We ran r2SCAN meta-GGA on Zr6CuSb2 [P-62m] and found that its electric field gradient V$_{zz}$ at Cu is 0.35 ×10²¹ V/m², its EFG asymmetry (Cu) is 0.00, its absolute value of the nuclear quadrupole coupling constant of copper is 1.87 MHz, its highest pure quadrupole resonance frequency of copper is 0.934 MHz, its electric field gradient V$_{zz}$ at Sb is 3.05 ×10²¹ V/m² and its EFG asymmetry (Sb) is 0.00.
When CaCoO$_{8}$P$_{2}$ [C2/m] is calculated with r2SCAN+U, the saturation magnetisation μ_0M_s is 0.24 T and the spin polarization of the density of states at the Fermi level is 97 %.
We ran r2SCAN shifted to the HSE06 gap on NdMo2SbO9 [C2/c] (remark: 4f levels left out) and found that its direct optical absorption onset E$_{onset}$ at 1 μm⁻¹ is 4.38 eV, its computed absorption onset relative to the band gap is 0.10 eV, its direct optical absorption onset E$_{onset}$ at 10 μm⁻¹ is 4.62 eV, its α$_{direct}$ at λ = 589 nm is 0.00 per μm and its ideal solar conversion efficiency of a 0.5 micron thick PV cell without phonon-assisted absorption is 0.0 %.
We ran r2SCAN+rVV10 on CHN$_{5}$O$_{2}$ [P2$_{1}$] and found that its atomic volume is 10.6 Å³ per atom. When it is measured, the volume is 11.18 Å³/atom (123 K, diffraction).
When bismuth indate (BiInO$_{3}$) [C2/c] is calculated with r2SCAN meta-GGA, the average electron effective mass is 0.83 mₑ.
When Na$_{6}$NiO$_{4}$ [Cc] is calculated with r2SCAN+U, the magnetic moment on the nickel atom is 1.60 Bohr magnetons.
When Al$_{2}$FeNiPt$_{2}$Ti$_{2}$ [P-4m2] is calculated with r2SCAN meta-GGA, the formation energy per atom is -0.81 eV atom⁻¹.
We ran r2SCAN meta-GGA on Y3ONS2 [C2/m] and found that its m*$_{DOS}$ (electrons) is 1.7 mₑ, its effective DOS N$_{c}$ (T = 300 K) is 5.7e+19 cm^-3, its splitting between the lowest and second-lowest conduction bands is 0.24 eV, its effective mass (holes) is 1.2 mₑ, its density of states effective mass of holes is 2.1 mₑ and its effective DOS N$_{v}$ (T = 300 K) is 7.6e+19 cm^-3.
We ran r2SCAN meta-GGA on Cu$_{2}$MnPd$_{3}$ [Cmmm] and found that its orbital-resolved DOS at E$_{F}$ for Mn 3d (eV⁻¹ per Mn atom) is 0.086, its orbital-resolved DOS at E$_{F}$ for Pd 4d (eV⁻¹ per Pd atom) is 0.078 and its orbital-resolved DOS at E$_{F}$ for Cu 3d (eV⁻¹ per Cu atom) is 0.081.
We ran HSE06 hybrid DFT on MnFe3Te4 [Cm] and found that its computed E$_{g}$ is 1.34 eV.
We ran r2SCAN meta-GGA on Ga$_{3}$HfIr$_{2}$NiZr$_{2}$ [Amm2] and found that its formation energy per atom is -0.86 eV atom⁻¹.
We ran r2SCAN meta-GGA on Ag$_{2}$In$_{3}$Y$_{3}$ [P-62m] and found that its orbital-resolved DOS at E$_{F}$ for Y 4d (eV⁻¹ per Y atom) is 0.79, its orbital-resolved DOS at E$_{F}$ for Ag 4d (eV⁻¹ per Ag atom) is 0.054, its orbital-resolved DOS at E$_{F}$ for In 5s (eV⁻¹ per In atom) is 0.038 and its orbital-resolved DOS at E$_{F}$ for In 5p (eV⁻¹ per In atom) is 0.40.